DFT results

MgHg5Se4Te2 (P3m1); PBEsol; volume 30.3 Å³/atom
wolframite-type ScNbO4 (P2/c); r2SCAN+D3(BJ); volume 11.5 Å³/atom
TiIrZn2 (F-43m); vdW-DF; volume 15.1 Å³/atom
Sn2PbSTe2 (Cm); SOGGA; volume 28.6 Å³/atom
Pb3Ge2Se2Te3 (Imm2); PET-MAD-S 1.6 (machine-learned potential); volume 30.7 Å³/atom
HgHfCl6 (R-3), under uniaxial strain of +3% in the [0001] direction; r2SCAN+D3(BJ)-ATM; volume 25.4 Å³/atom
ZrW2S5Se (Cm); LDA; volume 18.6 Å³/atom
TiPdGe (Pnma); PET-OMAD-S (machine-learned potential); volume 15.2 Å³/atom [experimental value: TiPdGe (P-62m): volume 15.52 Å³/atom (293 K, diffraction)]
Ca3BeN2O (P4/mmm); PET-OMAD-S (machine-learned potential); volume 14.0 Å³/atom
Li2O (Pnma), under uniaxial strain of -1% in the [010] direction; r2SCAN+D4; volume 7.4 Å³/atom [experimental value: unstrained Li2O (Fm-3m): volume 8.18 Å³/atom (diffraction)]
YAlO3 (R-3c); SevenNet-0 (machine-learned potential); volume 10.4 Å³/atom [experimental value: YAlO3 (P63/mmc): volume 12.34 Å³/atom (diffraction)]
Cs2PuCl6 (P-3m1), ε_biax = +2.4% in the (11-20) plane; PBEsol; volume 32.6 Å³/atom [experimental value: unstrained Cs2PuCl6 (P-3m1): volume 32.26 Å³/atom (diffraction)]
Tl2VF6 (Fm-3m), under uniaxial strain of -0.8% in the [111] direction; PBEsol; volume 17.0 Å³/atom
SrHfO3 (Cmcm), -1.5% biaxial strain in the (010) plane; MACE-MPA-0 (machine-learned potential); volume 13.7 Å³/atom
ordered Ni2Ge0.5Si0.5 (P4mm); HSE06; volume 11.6 Å³/atom
2H-WSe2; rev-vdW-DF2; volume 20.6 Å³/atom [experimental value: volume 20.26 Å³/atom (diffraction)]
CaRu2GeAs (I4mm), ε_biax = -0.5% in the (100) plane; optB88-vdW; volume 18.4 Å³/atom
Rb2TaNbS6 (Imm2); PBEsol (remark: doubtful: the cells may differ in a second way, such as a distortion that only some of them made, so their differences needn't come from the stated change); volume 26.0 Å³/atom
Sn3SSe2 (C2/c); CAM-B3LYP; volume 28.6 Å³/atom
MgHf2Zr (P4mm); r2SCAN-L; volume 22.4 Å³/atom
Cs2IrClBr5 (I4mm); r2SCAN; volume 33.9 Å³/atom
Cd2AlPN4 (Pmn21); LDA; volume 11.8 Å³/atom
Cr4NiGaS8 (F-43m); PET-OMat-S (machine-learned potential); volume 17.3 Å³/atom
Ga4SiO8 (C2/m), ε_biax = +1.5% in the (001) plane; PBEsol; volume 10.7 Å³/atom
HfSSe (P3m1), ε_biax = -3% in the (0001) plane; r2SCAN+D3(BJ); volume 22.5 Å³/atom
Hg4SSeTe2 (R3m); Stillinger-Weber (force field); volume 29.9 Å³/atom
wurtzite ZnTe (P63mc), pressure: 2 GPa; MACE-MPA-0 (machine-learned potential); volume 28.8 Å³/atom [experimental value: ZnTe (P63mc) at ambient pressure: volume 27.59 Å³/atom (diffraction)]
La3YO (Pm-3m), pressure: 0.5 GPa; PET-OMat-S (machine-learned potential); volume 27.7 Å³/atom
AgAlCl3Br (P1); r2SCAN; volume 29.7 Å³/atom
BaAl2S4 (Cccm); PET-MAD-S 1.6+D3(BJ) (machine-learned potential); volume 25.3 Å³/atom
Ta4WRu3 (I4/mmm); r2SCAN-L; volume 16.2 Å³/atom
Pd4CuGaP (P4/mmm); PET-OMat-S (machine-learned potential); volume 14.7 Å³/atom